cubic RhBi2 (Fm-3m) by GGA-PBE -> crystal density 11.32 g/cc, decomposition energy (negative if stable) 41 meV atom⁻¹, atomization energy per atom 3.74 eV/atom, DOS at E_F 0.64 per eV per atom [measured: RhBi2 (arsenopyrite, P21/c): density = 11.79 g/cm³ (298 K)]
NbOI2 (C2) by r2SCAN+rVV10 -> crystal density 5.55 g/cc, decomposition energy (negative if stable) -34 meV atom⁻¹, atomization energy per atom 4.60 eV/atom
tetragonal Os2AlB2(103) surface (I4/mmm) by GGA-PBE -> work function 4.64 eV
rhombohedral TlCuSc2Se4 (R3m) by HSE -> calculated direct band gap 1.87 eV
rock-salt YTe(100) surface by GGA-PBE -> work function 3.23 eV
orthorhombic TbNiGe2 (Cmcm) by r²SCAN -> volume 17.6 Å^3/atom [measured: volume = 17.06 Å³/atom (diffraction)]
NV⁻ center in 3C-SiC with 3.6% ¹³C and 0.5% ²⁹Si by r2SCAN hyperfine tensors in a cluster-correlation expansion (single nuclei) -> inhomogeneous dephasing time T_2* 0.845 µs
3C polytype of SiC containing 10^19.3 Al dopant atoms/cm³ after growth at 1350 °C in a 10^−1 bar hydrogen ambient with anion share 1 by VASP (PBEsol with hybrid band edges) (remark: hydrogen from H2 or its compound with the anion, whichever gives it the lower chemical potential) -> log₁₀ of the hole density in cm⁻³ 19.21, acceptor depth 0.0839 eV, log10 of the compensating charge density in cm⁻³ 16.93, supersaturation (μ − μ_sat) 0.270 eV
CrAlGe (Fdd2), interstitial H by r²SCAN -> binding energy (BE) of one additional H atom -0.40 eV, change in cell volume induced by one extra hydrogen atom -5.1 Å³, M_tot(host cell + one H atom) − M_tot(host cell) 2.96 μB
hexagonal Ir6Sn5B2 (P-62m), H_i center by LDA -> binding energy (BE) of one additional H atom -0.49 eV, change in cell volume induced by one extra hydrogen atom 6.6 Å³, M_tot(host cell + one H atom) − M_tot(host cell) 0.00 μB
SrCaZn2F8 (I-4) by r2SCAN+rVV10 -> crystal density 4.28 g/cc, decomposition energy (negative if stable) 23 meV atom⁻¹, atomization energy per atom 4.65 eV/atom
H|Si2Ge1|F at −2.3% strain with 15×10¹² electrons per cm² by our DFT code (LDA, rigid bands) -> ΔE_g (Stark) -95 meV
tetragonal SmRuGe(001) surface (P4/nmm) by learned potential, on a structure that it relaxed and DFT didn't -> hydrogen adatom adsorption energy E_ad predicted by an ML potential on its own relaxed structure -0.10 eV, energy of adsorption of CH3 from a machine-learning force field (MLFF) at the MLFF-relaxed geometry 0.57 eV, ΔE_ads(H) − ΔE_ads(CH3) (MLIP energies, MLIP-relaxed geometry) -0.66 eV
H–Si–S–Si–OCH3 dimers by Quantum ESPRESSO (PBE, equivalent core) -> shift of the oxygen 1s core level -0.05 eV, shift in 2p binding energy of the Si atom on the left 0.52 eV, Si(2p) core-electron binding energy shift at the right atom 1.38 eV
triclinic ZnMo6S8 (P1) by r²SCAN -> magnetic moment 0.00 μB/atom
triclinic BiICl2 (P-1) by r²SCAN -> electron DOS mass 1.42 m0, electron effective mass in the lightest direction 0.62 m0, electron effective mass in the heaviest direction 8.09 m0, vertical energy gap from the conduction band edge to the next band up 0.44 eV, hole DOS mass 2.89 m0, hole effective mass in the lightest direction 1.07 m0
barium in Ga28In8N36 of thickness 10 nm by VASP (PBE+U) -> E_t − E_v 1.012 eV, E_b (electron capture) 0.478 eV, log10 of the nonradiative SRH lifetime -3.99 s, log₁₀ of the internal quantum efficiency at a current density of 10 A/cm² 1.93 %
ZrN/HfO2 (1.8 nm)/SiO2 (0.7 nm) stack with 1 Y in the cap plane, 3 vacancies in the oxygen plane and 4 vacancies in the contact plane by our DFT code (LDA) -> gate threshold voltage 0.259 V, log10(J_G) -3.71 A/cm², channel charge Q_ch/q 6.70 10¹²/cm², effective work function φ_eff 4.46 eV, work of separation (WoS) 9.01 J/m2
Sr6Ni4Ga2O17 (C2) by r2SCAN+U -> crystal density 5.24 g/cc, decomposition energy (negative if stable) 24 meV atom⁻¹
ScBe3AlC3 (R3m), (11-20) surface by r²SCAN -> VBM depth below vacuum 4.24 eV
ZrCoAs (Pnma), (010) surface by learned potential, on a structure that it relaxed and DFT didn't -> ΔE_H* (MLFF energy and relaxation, not DFT-relaxed) -1.23 eV, ΔE_N* (MLFF energy and relaxation, not DFT-relaxed) -2.08 eV, E_ads(H) − E_ads(N) from an MLIP (MLIP-relaxed structure, no DFT relaxation) 0.85 eV
orthorhombic Sr4PCl5 (Immm) by HSE -> calculated direct band gap 2.69 eV
monoclinic UCoSb2 (C2/m) by r²SCAN -> crystal density 9.74 g/cc, decomposition energy (negative if stable) 204 meV atom⁻¹, atomization energy per atom 4.07 eV/atom, DOS at E_F 0.64 per eV per atom
SrAl2Se4 (Cccm) by PBEsol, at the ground state's structure -> estimated E_C − E_5d(Ce³⁺) 1.39 eV